First-principles data

Q: What does HSE06 hybrid DFT give for LaMnAsO6 [P312, trigonal]?
A: The frequency of the lowest Γ-point optical mode (negative values denote imaginary frequencies) is 120.2 cm-1.

Q: What does GGA-PBEsol give for Sb3GaN4 [P3m1]?
A: The frequency of the lowest Γ-point optical mode (negative values denote imaginary frequencies) is 53.32 cm-1.

Task: estimate the GGA-PBEsol result for Au2Cu3 [I4/mmm, tetragonal] (at 3 GPa).
Answer: frequency of the lowest Γ-point optical mode (negative values denote imaginary frequencies) 86.67 cm-1

Q: What does PET-MAD-S 1.6 (machine-learned potential) give for Mg2Y2AgAu3 [I4mm, tetragonal]?
A: The frequency of the lowest Γ-point optical mode (negative values denote imaginary frequencies) is 29.00 cm-1.

Task: estimate the PET-OMat-S (machine-learned potential) result for MgZrFe4 [F-43m, cubic].
Answer: frequency of the lowest Γ-point optical mode (negative values denote imaginary frequencies) 177.8 cm-1

Task: estimate the GGA-PBEsol result for Cd3Zn3S5Te [P3m1, trigonal].
Answer: frequency of the lowest Γ-point optical mode (negative values denote imaginary frequencies) 18.33 cm-1

Q: What does optB88-vdW give for L1₁-ordered PtCu ((11-20) in-plane biaxial strain of +4.5%)?
A: The frequency of the lowest Γ-point optical mode (negative values denote imaginary frequencies) is 75.65 cm-1.

Q: What does r2SCAN+D3(BJ) give for 2H-SnS2 [P-3m1]?
A: The frequency of the lowest Γ-point optical mode (negative values denote imaginary frequencies) is 209.0 cm-1, the lattice thermal conductivity (κ_xx + κ_yy + κ_zz)/3 at room temperature is 11.49 W/(m K), the κ_L perpendicular to c at room temperature is 16.07 W/(m K) and the average κ_L at room temperature (isotopically pure) is 11.74 W/(m K).
As measured, SnS2 (P-3m1) has a thermal conductivity of 3.45 W/(m K) (nanostructure, 16 nm, in the basal plane, 295 K, microfabricated thermoelectric measurement platform).

Task: estimate the MACE-MPA-0+D3(BJ) (machine-learned potential) result for solid hydrogen peroxide (HO) (at 6 GPa).
Answer: frequency of the lowest Γ-point optical mode (negative values denote imaginary frequencies) 101.3 cm-1

Q: What does r2SCAN meta-GGA give for Lu2AsBi [R-3m]?
A: The frequency of the lowest Γ-point optical mode (negative values denote imaginary frequencies) is 84.59 cm-1.

Task: estimate the HSE06 hybrid DFT result for TiCu4Al3 [P4/mmm, tetragonal].
Answer: frequency of the lowest Γ-point optical mode (negative values denote imaginary frequencies) 100.0 cm-1

Task: estimate the GGA-PBEsol result for TiMnRhSn [F-43m].
Answer: frequency of the lowest Γ-point optical mode (negative values denote imaginary frequencies) 211.9 cm-1

Q: What does r2SCAN meta-GGA give for Zr8Co2NiPt [P422, tetragonal]?
A: The frequency of the lowest Γ-point optical mode (negative values denote imaginary frequencies) is 73.17 cm-1.

Task: estimate the r2SCAN meta-GGA result for Ag2ZnPbS4 [I-4, tetragonal].
Answer: frequency of the lowest Γ-point optical mode (negative values denote imaginary frequencies) 30.83 cm-1

Q: What does GGA-PBEsol give for WAs2 (tungsten diarsenide) [C2/m, monoclinic] ((001) in-plane biaxial strain of -0.5%)?
A: The frequency of the lowest Γ-point optical mode (negative values denote imaginary frequencies) is 119.8 cm-1.

Task: estimate the GGA-PBEsol result for Zn2InSb2 [P-3m1, trigonal].
Answer: frequency of the lowest Γ-point optical mode (negative values denote imaginary frequencies) 37.28 cm-1

Task: estimate the r2SCAN meta-GGA result for BaCaAu2Ag2 [P-3m1, trigonal] (at 8 GPa).
Answer: frequency of the lowest Γ-point optical mode (negative values denote imaginary frequencies) 55.45 cm-1

Q: What does PET-OMat-S (machine-learned potential) give for InGa2BSb3P [Cm, monoclinic]?
A: The frequency of the lowest Γ-point optical mode (negative values denote imaginary frequencies) is 29.64 cm-1.

Task: estimate the GGA-PBEsol result for YCo4Ga [F-43m, cubic] (-3% axial strain in the [001] direction).
Answer: frequency of the lowest Γ-point optical mode (negative values denote imaginary frequencies) 105.9 cm-1

Task: estimate the HSE06 hybrid DFT result for Zr2Ir3In2 [R-3m].
Answer: frequency of the lowest Γ-point optical mode (negative values denote imaginary frequencies) 77.31 cm-1

Task: estimate the GGA-PBEsol result for BaHSBr [P63mc] (on the lattice of BaHSI).
Answer: frequency of the lowest Γ-point optical mode (negative values denote imaginary frequencies) 23.80 cm-1, average high-frequency dielectric constant 3.135, direction-averaged n(0) 1.771 and Δn (n_e − n_o) -0.102

Task: estimate the r2SCAN meta-GGA result for Zr6CoIn2 [P-62m].
Answer: frequency of the lowest Γ-point optical mode (negative values denote imaginary frequencies) 68.97 cm-1

Q: What does HSE06 hybrid DFT give for ZnPt5P [P4/mmm, tetragonal]?
A: The frequency of the lowest Γ-point optical mode (negative values denote imaginary frequencies) is 62.34 cm-1.

Q: What does r2SCAN meta-GGA give for Zn3Se2Te [P3m1, trigonal]?
A: The frequency of the lowest Γ-point optical mode (negative values denote imaginary frequencies) is 43.58 cm-1.

Q: What does SevenNet-0 (machine-learned potential) give for YZrSb [P4/nmm, tetragonal]?
A: The frequency of the lowest Γ-point optical mode (negative values denote imaginary frequencies) is 65.16 cm-1.

Task: estimate the HSE06 hybrid DFT result for C15 NbCr2 (-0.8% axial strain in the [001] direction).
Answer: frequency of the lowest Γ-point optical mode (negative values denote imaginary frequencies) 197.2 cm-1

Task: estimate the HSE12 result for Ti2AlSi [P4/mmm, tetragonal].
Answer: frequency of the lowest Γ-point optical mode (negative values denote imaginary frequencies) 265.6 cm-1

Task: estimate the r2SCAN+D4 result for Na2Bi2O2SSe [P4mm, tetragonal] (uniaxially strained by +1.5% along [001], zero transverse strain).
Answer: frequency of the lowest Γ-point optical mode (negative values denote imaginary frequencies) -39.34 cm-1, average high-frequency dielectric constant 7.176 and direction-averaged n(0) 2.679

Task: estimate the GGA-PBEsol result for CsIrTe2 [R-3m] (+2.25% uniaxial strain along [0001], other dimensions held).
Answer: frequency of the lowest Γ-point optical mode (negative values denote imaginary frequencies) 47.22 cm-1

Task: estimate the BEEF-vdW result for cubic antiperovskite Ca3GeO [Pm-3m] (+1.5% uniaxial strain along [001], other dimensions held).
Answer: frequency of the lowest Γ-point optical mode (negative values denote imaginary frequencies) 79.96 cm-1

Task: estimate the PET-OMAD-S (machine-learned potential) result for Cd3HgSeTe3 [R3m, rhombohedral].
Answer: frequency of the lowest Γ-point optical mode (negative values denote imaginary frequencies) 19.29 cm-1

Q: What does PET-MAD-S 1.6 (machine-learned potential) give for InZnF3 [Pm-3m, cubic]?
A: The frequency of the lowest Γ-point optical mode (negative values denote imaginary frequencies) is 36.71 cm-1.